DFT results

We ran r2SCAN on a random alloy of Zr5Ag0.5Al0.5Sb3 in P63/mcm and found that its volume is 21.3 Å³ per atom. When PtVTe$_{4}$ in C2/m is calculated with r2SCAN+rVV10, the volume is 26.9 Å³ per atom. We ran r2SCAN on Y$_{2}$Cu$_{2}$O$_{5}$ in Pna2$_{1}$ and found that its volume is 13.1 Å³ per atom. In experiments on it, the volume is 13.05 Å³/atom (diffraction). When a randomly substituted solid solution of Ni$_{2}$Si$_{0.375}$Ge$_{0.625}$O$_{4}$ in Fd$\bar{3}$m is calculated with r2SCAN+U, the volume is 9.7 Å³ per atom. When a randomly substituted solid solution of Cu$_{2}$ZnSn$_{0.75}$Ge$_{0.25}$S$_{4}$ in Pmn2$_{1}$ is calculated with r2SCAN, the volume is 19.5 Å³ per atom. We ran r2SCAN on a randomly substituted solid solution of Sr$_{0.65}$Ba$_{0.35}$MoO$_{4}$ in I4$_{1}$/a and found that its volume is 15.4 Å³ per atom. When MnSbS$_{2}$Cl in Pnma is calculated with r2SCAN+rVV10, the volume is 21.8 Å³ per atom. We ran r2SCAN+U on La4Ti5Si4O22 in C2/m and found that its volume is 12.2 Å³ per atom. We ran r2SCAN on HfZrAu in I4mm and found that its volume is 20.7 Å³ per atom. When CuBS2 in I-42d is calculated with r2SCAN, the volume is 14.1 Å³ per atom. When a randomly substituted solid solution of Mo$_{0.25}$In$_{0.75}$N in P6$_{3}$mc is calculated with r2SCAN (remark: The cell didn't keep the structure that is given, since its atoms moved up to 1.2 Å from their sites, so its values are those of a distorted form), the volume is 15.1 Å³ per atom. When InAl$_{2}$As$_{3}$ in Cc is calculated with r2SCAN+rVV10, the volume is 24.3 Å³ per atom.